SbCl3 (Pnma): calculated and measured properties

Density: experiment: 3.14 g/cm³ (288 to 298 K); 3.064 g/cm³ (299 K); 3.06 g/cm³ (orthorhombic, 298 K) | calculated: r2SCAN+rVV10 3.35 g/cm³; r2SCAN+D4 3.24 g/cm³; r2SCAN+D3 3.28 g/cm³
Formation energy: experiment: -382.2 kJ/mol, or -0.9903 eV/atom (formation enthalpy, 298.15 K); -380 kJ/mol, or -0.99 eV per atom (formation enthalpy); -382.11 kJ/mol, or -0.99008 eV/atom (formation enthalpy, 298 K); -382.4 kJ/mol, or -0.99087 eV/atom (formation enthalpy, 298 K) | calculated: r2SCAN+D4 -1.083 eV/atom; r2SCAN+rVV10 -1.099 eV/atom; r2SCAN+D3 -1.086 eV/atom
Cohesive energy: experiment: 2.61 eV per atom (heats of formation) | calculated: r2SCAN+rVV10 2.78 eV/atom